DFT results

1. C10H8Cl2AgI2N2 (P-1): rVV10 volume per atom 13.7 A^3/atom
2. hexagonal Hg3S2Se (#186), under biaxial strain of +2% in the (0001) plane: DFT (LDA) volume per atom 26.4 A^3/atom
3. monoclinic NiTeBr (#12): r2SCAN+D3(BJ) volume per atom 22.6 A^3/atom
4. MgCu2HfTe4 (I-42m): r2SCANh volume per atom 29.8 A^3/atom
5. Ta2SnSe4 (Imm2): DFT-PBEsol volume per atom 22.8 A^3/atom
6. rhombohedral LaTlSe2 (#166): DFT-PBEsol volume per atom 30.8 A^3/atom
7. rhombohedral NbSi3C4 (#160): DFT-r2SCAN volume per atom 11.3 A^3/atom
8. orthorhombic Cu2HgSiSe2Te2 (#39): DFT-PBEsol volume per atom 24.8 A^3/atom
9. orthorhombic Ta5WMo6 (#71): r2SCAN+rVV10 volume per atom 16.3 A^3/atom
10. cubic BaCaSnBiO6 (#216): r2SCAN-L volume per atom 15.1 A^3/atom
11. monoclinic Sc2AlNbO7 (#12), C2/m ordering, 100% unlike pairs: DFT-r2SCAN volume per atom 13.1 A^3/atom
12. rhombohedral LiSc2BiO6 (#146), R3 ordering, 75% unlike pairs: DFT-HSE06 volume per atom 11.9 A^3/atom
13. tetragonal Pb3CdS4 (#123), P4mm atomic arrangement: MACE-MPA-0 (machine-learned potential) volume per atom 25.8 A^3/atom
14. Co4PtNi4 (I4/mmm), -2.4% uniaxial strain along [100]: DFT-r2SCAN volume per atom 11.1 A^3/atom
15. orthorhombic AgPS (#62), under 2 GPa: DFT-r2SCAN volume per atom 20.1 A^3/atom
16. trigonal ordered MoS0.5SeTe0.5 (#156): r2SCAN+rVV10 volume per atom 21.1 A^3/atom
17. trigonal ordered CuGa0.5In0.5O2 (#164): SevenNet-l3i5 (machine-learned potential) volume per atom 12.7 A^3/atom
18. monoclinic ordered Si0.5Ge0.25Sn0.25 (#10), under biaxial strain of +0.5% in the (010) plane: r2SCAN-L volume per atom 24.3 A^3/atom
19. orthorhombic TlPbI2Br (#47), under 1.5 GPa: PET-OMAD-S (machine-learned potential) volume per atom 37.4 A^3/atom
20. cubic Zr6InBi (#200): DFT-r2SCAN volume per atom 22.8 A^3/atom
21. WMoRu2 (P4/mmm): rMS-RPBEl volume per atom 14.6 A^3/atom
22. tetragonal Ta2Cu3 (#129): DFT-PBEsol volume per atom 14.0 A^3/atom
23. tetragonal CO2 (#136): PET-MAD-S 1.6+D3(BJ) (machine-learned potential) volume per atom 14.2 A^3/atom [experiment: CO2 (Pa-3): volume = 14.82 Å³/atom (150 K, diffraction)]
24. Au8Ag3 (C2/m), -1.5% biaxial strain in the (001) plane: vdW-DF-cx volume per atom 17.0 A^3/atom